How well do first-principles methods describe PtSe2 (P-3m1)?

Volume
- calculated, vdW-DF2: 24.72 Å³/atom
- calculated, optB86b-vdW: 20.6 Å³/atom
- calculated, r²SCANh: 23.39 Å³/atom
- calculated, vdW-DF3-opt2: 20.42 Å³/atom
- calculated, HSE06+D3: 19.07 Å³/atom
- calculated, DFT-r2SCAN: 23.26 Å³/atom
- calculated, SCAN: 22.88 Å³/atom
- calculated, DFT (LDA): 19.26 Å³/atom
- calculated, revTPSS: 21.38 Å³/atom
- calculated, BEEF-vdW: 24.61 Å³/atom
- calculated, r²SCAN+D3: 21.02 Å³/atom
- calculated, vdW-DF-cx: 20 Å³/atom
- calculated, DFT-PBEsol: 19.83 Å³/atom
- calculated, rVV10: 21.91 Å³/atom
- experiment: 20.18 Å³/atom (diffraction)

Lattice constant c
- calculated, SCAN: 5.797 Å
- calculated, BEEF-vdW: 5.994 Å
- calculated, DFT-PBEsol: 4.85 Å
- calculated, vdW-DF3-opt2: 4.943 Å
- calculated, DFT-r2SCAN: 5.831 Å
- calculated, r²SCAN+D3: 5.235 Å
- calculated, rev-vdW-DF2: 4.987 Å
- calculated, revPBE+D3: 4.684 Å
- calculated, DFT (LDA): 4.767 Å
- calculated, PBE+D3: 4.826 Å
- calculated, optB88-vdW: 5.133 Å
- calculated, revTPSS: 5.313 Å
- calculated, HSE06+D3: 4.782 Å
- calculated, optB86b-vdW: 4.99 Å
- experiment: 5.062 Å (trigonal, C6)
- experiment: 5.081 Å (1T)
- experiment: 5.072 Å (CdI2 type)
- experiment: 5.06 Å (CdI2 type (C6))

Lattice constant a
- calculated, vdW-DF2: 3.877 Å
- calculated, DFT (LDA): 3.742 Å
- calculated, r²SCAN+D4: 3.725 Å
- calculated, OFR2: 3.734 Å
- calculated, BEEF-vdW: 3.771 Å
- calculated, r²SCAN+rVV10: 3.729 Å
- calculated, optB88-vdW: 3.796 Å
- calculated, SCAN: 3.697 Å
- calculated, rVV10: 3.833 Å
- calculated, DFT-r2SCAN: 3.717 Å
- calculated, DFT-PBEsol: 3.76 Å
- calculated, revPBE+D3: 3.759 Å
- calculated, r²SCAN-L: 3.737 Å
- calculated, LAK: 3.764 Å
- experiment: 3.728 Å (1T)
- experiment: 3.72 Å (CdI2 type (C6))

Lattice thermal conductivity at 300 K
- calculated, Boltzmann equation in PET-MAD, on a structure that the potential relaxed and DFT didn't, by the Boltzmann equation in a learned potential: 35.56 W/(m K)
- experiment: 40.42 W/(m K) (thermal conductivity, in the basal plane, 59 nm thick flake, from Eg mode, optothermal Raman)
- experiment: 38.9 W/(m K) (thermal conductivity, in the basal plane, 42 nm thick flake, from Eg mode, optothermal Raman)
- experiment: 39.3 W/(m K) (thermal conductivity, in the basal plane, 119 nm thick flake, from Eg mode, optothermal Raman)
- experiment: 4.6 W/(m K) (thermal conductivity, give or take 0.7, along c, at room temperature, by frequency-domain thermoreflectance, on a bulk crystal)

Density
- calculated, DFT-r2SCAN: 8.4 g/cm³
- experiment: 9.53 g/cm³